DFT results

* Ag2ZnGeSe3S [Cm]: r2SCAN computed electronic band gap 0.36 eV
* Mg2Pd3Ga [No. 164], cell parameters taken from Mg2Pd3Sn: PBEsol DOS within ~0.2 eV of EF 0.416 states/eV per atom, ħω_p (directional average) 6.881 eV, intraband plasma frequency ωp (E ∥ ab) 6.958 eV, intraband plasma energy for polarisation parallel to the c axis 6.725 eV, direction-averaged resistivity scaling figure of merit (ρ0λ) 9.058 10⁻¹⁶ Ω m², bulk resistivity × MFP, basal plane 8.808 10⁻¹⁶ Ω m²
* Zr2CO [No. 166], uniaxial [0001] strain of +0.5%: LDA DOS within ~0.2 eV of EF 0.300 states/eV per atom, Fermi velocity averaged over the Fermi surface 6.530 10⁵ m/s
* Zn3HgSSeTe2 [No. 8]: r2SCAN mean atomic volume 26.2 Å3/atom
* cinnabar-type mercury telluride, (11-20)-plane biaxial strain: -1%: PET-OMAD-S (machine-learned potential) mean atomic volume 29.6 Å3/atom [experiment: unstrained HgTe (F-43m): volume = 34.01 Å³/atom (diffraction)]
* TaMoW6 [No. 65]: PBEsol DOS within ~0.2 eV of EF 0.426 states/eV per atom, G_VRH 147.8 GPa, VRH Young's modulus 381.7 GPa, polycrystalline Poisson's ratio ν (Hill average) 0.291, longitudinal wave velocity of the polycrystalline aggregate 5.268 km/s, transverse sound velocity vt of the polycrystalline aggregate 2.858 km/s
* TlAsF4 [No. 5]: r2SCAN static k value 12.2
* Ba2YO4 [No. 139]: HSEsol DOS within ~0.2 eV of EF 0.808 states/eV per atom
* HgCd2Zn3Te6 [No. 156]: HISS+SOC computed smallest direct gap 1.241 eV, mh* (harmonic average over directions) 0.196 m0, G_VRH 20.22 GPa, VRH Young's modulus 53.03 GPa, stiffness matrix element C11 76.62 GPa, stiffness matrix element C12 31.93 GPa
* SrZn3In [I4mm]: PBEsol ΔHf -0.23 eV atom⁻¹
* SiSbH [No. 156]: SevenNet-0+D3(BJ) (machine-learned potential) B0 26 GPa
* Ta3In [No. 123], (100)-plane biaxial strain: +1.2%: HISS+SOC computed electronic band gap 0.00 eV
* Sr2Hf3S8 [No. 12]: PBEsol lowest Γ-point phonon frequency excluding acoustic modes (imaginary reported as negative) 58.38 cm-1, direction-averaged optical dielectric constant 6.616, directionally averaged long-wavelength refractive index 2.572
* Pb2Cd2SSe3 [No. 6], strained +1.2% in shear between [001] and [010]: GLLB-SC computed smallest direct gap 1.128 eV
* Ba2Sr4Se3Te3 [No. 12]: r2SCAN ΔHf -2.20 eV atom⁻¹
* alpha-cadmium diphosphide, (001)-plane biaxial strain: +2.4%: HSE06 lowest Γ-point phonon frequency excluding acoustic modes (imaginary reported as negative) 59.46 cm-1
* YTiIr2Al [No. 119]: BEEF-vdW ΔHf -0.87 eV atom⁻¹
* MgCdIn4O8 [No. 216]: r²SCAN+rVV10 mean atomic volume 13.3 Å3/atom
* LaNiO2 [No. 123], (100)-plane biaxial strain: -3%: WC DOS within ~0.2 eV of EF 0.320 states/eV per atom, Fermi velocity averaged over the Fermi surface 4.838 10⁵ m/s, highest spin magnetic moment among all atomic sites 0.000 μ_B, ΔE vs. the undeformed cell 24.85 meV per atom, avg. in-plane stress (+ = tension) -11.12 GPa
* Mg2Co3Ga [No. 166]: r2SCAN (remark: without LO-TO splitting) highest Γ-point phonon frequency 336 cm-1
* KAcSeTe [No. 160]: PBEsol mh* (harmonic average over directions) 0.521 m0
* ZrSnPtS6 [No. 156]: HSE06+D3(BJ) lowest Γ-point phonon frequency excluding acoustic modes (imaginary reported as negative) 31.20 cm-1
* ScInCl4Br2 [No. 5]: PET-OMAD-S+D3(BJ) (machine-learned potential) B0 18 GPa
* TaNbCSe2 [P3m1]: r²SCAN+rVV10 mean atomic volume 17.5 Å3/atom